First-principles data

Task: estimate the DFT-r2SCAN result for a freestanding sheet of As2Se3 (uniaxial strain of +2.4% in the sheet plane, transverse to the shortest primitive vector).
Answer: E_vac − E_VBM 5.35 eV

Q: What does PBE+D3(BJ) give for WTaSe3Te [P3m1] (-2.4% strain applied along the [11-20] axis)?
A: The atomic volume is 21.3 Å³ per atom.

Q: What does PW91 give for ZrTi3O8 [C222]?
A: The calculated minimum vertical band gap is 2.281 eV.

Task: estimate the AM05 result for CuInSn2O6 [Pmm2] (+2.4% strain applied along the [001] axis).
Answer: near-Fermi-level density of states (DOS, window half-width ≈ 0.2 eV) 0.239 states/eV per atom, spin polarization near the Fermi level -69.68 % and maximum site-projected spin moment 0.187 μ_B

Q: What does PET-OMAD-S (machine-learned potential) give for Ba3Sn2 [P43212]?
A: The atomic volume is 38.2 Å³ per atom.

Task: estimate the PET-OMat-S (machine-learned potential) result for MnCoPd2 [Pmmm].
Answer: atomic volume 14.0 Å³ per atom

In the lab, GaAl3O6 (alloy, R-3c) shows a band gap of 7.88 eV (film, XPS energy-loss onset).
Task: estimate the HSE06@PBE result for GaAl3O6 [R3].
Answer: calculated E_g 6.32 eV

Task: estimate the DFT-HSE06 result for ZnCdSn2O6 [R3].
Answer: calculated minimum vertical band gap 3.043 eV